Simulation summary

Q: What does B3LYP give for hexagonal SrIn2As2 (No. 194)?
A: The E_form is -0.78 eV atom⁻¹.

Task: estimate the HSE06 result for cubic CoO (No. 225) (remark: without LO-TO splitting).
Answer: highest optical phonon frequency at Γ 345 cm^-1
In experiments on it, the highest zone-centre phonon is 363.1 cm⁻¹ (distorted rocksalt, antiferromagnetic, single crystal, 8 K, infrared reflectivity).

Task: estimate the r2SCAN+D4 result for tetragonal Zr2Co (No. 140).
Answer: unit-cell parameter a 6.307 Å and lattice parameter c 5.583 Å
In experiments on it, a = 6.366, c = 5.477 Å (tetragonal, X-ray diffraction).

Q: What does r2SCAN0 give for Cs2CO3 (P21/c)?
A: The computed minimum direct band gap is 6.13 eV.

Q: What does r2SCAN+D4 give for C14 ScFe2 (P63/mmc)?
A: The total magnetic moment per atom is 1.13 μ_B/atom.
Measurements on ScFe2 (P63/mmc) find a net moment of 0.773 μB/atom (at 4 K, from magnetisation isotherms, on a powder).

Task: estimate the rev-vdW-DF2 result for tongbaite (Cr3C2).
Answer: rigidity modulus μ of the isotropic aggregate 174 GPa, E (polycrystalline average) 444 GPa, effective isotropic Poisson ratio 0.277, C11 497 GPa, C12 227 GPa and C13 242 GPa
In experiments on it, the shear modulus is 182 GPa (polycrystal, ultrasonic interferometry), the Young's modulus is 386 GPa (297 K) and the Poisson's ratio is 0.26 (polycrystal, ultrasonic interferometry).

Task: estimate the G0W0 and the Wannier-Mott model, for the lowest exciton, which may be dark or indirect result for monoclinic AuTeI (No. 14) (r2SCAN+rVV10 optimized structure) (remark: with the binding by the Wannier–Mott model).
Answer: computed optical band gap 1.48 eV
In experiments on it, the optical gap is 0.9 eV (approximate value, spectral reflectance).

Task: estimate the r2SCANh result for bcc Li.
Answer: volume 21.0 Å³ per atom
When it is measured, the volume is 21.61 Å³/atom (293 K, diffraction).

Task: estimate the r2SCAN+rVV10, corrected for spin-orbit coupling result for cubic Ag2WO4.
Answer: computed band gap 1.96 eV
Measurements on Ag2WO4 (Fd-3m) find a band gap of 3.21 eV (powder, diffuse reflectance).

Q: What does PBE0 give for ZnAl2O4 spinel?
A: The computed band gap is 6.72 eV.

Q: What does vdW-DF3-opt2 give for orthorhombic Cs2ZnSn3Se8 (No. 19)?
A: The E_form is -0.66 eV atom⁻¹.

Q: What does PBEsol give for LaPdBi (F-43m)?
A: The E_form is -0.99 eV atom⁻¹.